DFT results

1. tetragonal K2MgCrCl6 in I4/mmm, no. 139: r²SCAN+U+rVV10 largest atomic magnetic moment 3.44 μ_B, saturation magnetization 0.19 T, magnetic energy difference ΔE = E_other − EFM (lowest-energy other order) 1.3 meV per magnetic atom
2. BaAs2O6 in P-31m: r2SCAN meta-GGA computed Eg^dir 4.60 eV
3. tetragonal HfCuGe2 in P4/nmm, no. 129: r2SCAN meta-GGA formation energy -0.41 eV/atom
4. hexagonal LaRu3Ge2 in P6/mmm, no. 191: r2SCAN meta-GGA largest atomic magnetic moment 0.33 μ_B, saturation magnetization 0.00 T, absolute DOS spin polarization at EF 0.0 %, magnetic energy difference ΔE = E_other − EFM (lowest-energy other order) -1 meV per magnetic atom
5. Mg4N2Se in R-3m: r²SCANh V/N 13.7 Å³/atom
6. orthorhombic Ti3O4 in Cmcm, no. 63: r2SCAN meta-GGA net magnetization 0.00 Bohr magnetons per atom
7. tetragonal KGdRu4P4 in P4/mmm, no. 123: r2SCAN meta-GGA density 6.64 g/cm³, signed distance to the hull of all other phases (positive above) -2 meV/atom, E_coh per atom 5.29 eV/atom, N(EF) 0.35 per eV per atom
8. rhombohedral Na2RuIrO6 in R-3, no. 148: r²SCAN+rVV10 formation energy -1.31 eV/atom
9. pyrochlore Y2Mo2O7: HSE06 hybrid DFT computed bandgap energy 0.91 eV
10. orthorhombic CsNaMnI4 in I222, no. 23: r²SCAN+U+rVV10 (remark: the magnetic order is undecided) net magnetization 0.71 Bohr magnetons per atom
11. triclinic Ag3Au5S4 in P-1, no. 2: r²SCAN+rVV10, from the elastic constants polycrystalline P-wave velocity VP 2.20 km/s, transverse elastic wave velocity vt of the polycrystalline material 0.92 km/s, elastic Debye temperature 106 K
12. Ti5MoSb2 in P-4m2: r2SCAN meta-GGA net magnetization 0.47 Bohr magnetons per atom
13. orthorhombic RbTaWO6 in Ima2, no. 46: r2SCAN meta-GGA formation energy -2.71 eV/atom
14. Pd2GaBr7 in C2/m: r²SCAN+rVV10 density 4.62 g/cm³, signed distance to the hull of all other phases (positive above) 36 meV/atom, E_coh per atom 2.80 eV/atom
15. Rb10Cd2O7 in R-3: r2SCAN meta-GGA net magnetization 0.00 Bohr magnetons per atom
16. monoclinic CuIrTeSe3 in P21, no. 4: r2SCAN meta-GGA net magnetization 0.00 Bohr magnetons per atom
17. hexagonal MoCrB4 in P63mc, no. 186: r2SCAN meta-GGA formation energy -0.38 eV/atom
18. triclinic Be2CrF6 in P-1, no. 2: r²SCAN+U formation energy -3.21 eV/atom
19. tetragonal KRh2P2 in I4/mmm, no. 139: HSEsol V/N 19.4 Å³/atom [lab value: volume 19.59 Å³/atom (diffraction)]
20. hexagonal Ba5Ga5Pb in P-6m2, no. 187: r2SCAN meta-GGA formation energy -0.60 eV/atom
21. IrBi2 in Pbcn: r2SCAN meta-GGA density 13.07 g/cm³, signed distance to the hull of all other phases (positive above) 68 meV/atom, E_coh per atom 3.89 eV/atom, N(EF) 0.49 per eV per atom
22. orthorhombic In2Te3 in Imm2, no. 44: r²SCAN+rVV10 density 5.64 g/cm³, signed distance to the hull of all other phases (positive above) 2 meV/atom, E_coh per atom 2.97 eV/atom [lab value: In2Te3 (F-43m): density 5.75 g/cm³, cohesive energy 2.72 eV per atom (heats of formation)]
23. tetragonal Mn2NbO6 in P42/mnm, no. 136: r2SCAN meta-GGA formation energy -2.36 eV/atom
24. monoclinic Na3FeO2 in C2/m, no. 12: r2SCAN meta-GGA density 2.43 g/cm³, signed distance to the hull of all other phases (positive above) 69 meV/atom, E_coh per atom 3.52 eV/atom
25. monoclinic Ba3CuBeO5 in P21/m, no. 11: r2SCAN meta-GGA (remark: the magnetic order is undecided) largest atomic magnetic moment 0.56 μ_B, saturation magnetization 0.06 T, magnetic energy difference ΔE = E_other − EFM (lowest-energy other order) 0.0 meV per magnetic atom
26. KAl(CO3)(OH)2 in Cmcm: r²SCAN+rVV10 density 2.58 g/cm³, signed distance to the hull of all other phases (positive above) -13 meV/atom, E_coh per atom 5.16 eV/atom
27. cubic Cs3AlCl6 in Fm-3m, no. 225: HSE06 hybrid DFT computed Eg^dir 6.16 eV
28. monoclinic CsReBr2Cl2 in C2/c, no. 15: r²SCAN+rVV10 V/N 30.5 Å³/atom
29. orthorhombic CsFeZrTe3 in Cmcm, no. 63: r²SCAN+rVV10 V/N 32.0 Å³/atom
30. rhombohedral Sb3AsO6 in R-3m, no. 166: r²SCAN+D4 net magnetization 0.00 Bohr magnetons per atom
31. tetragonal CrVO4 in I41md, no. 109: r2SCAN meta-GGA density 4.76 g/cm³, signed distance to the hull of all other phases (positive above) 47 meV/atom, E_coh per atom 5.71 eV/atom
32. orthorhombic SiP2 in Pnma, no. 62: r²SCAN+rVV10 computed Eg^dir 1.53 eV [lab value: smallest direct gap 2.26 eV (orthorhombic layered, polarisation-resolved reflectance contrast)]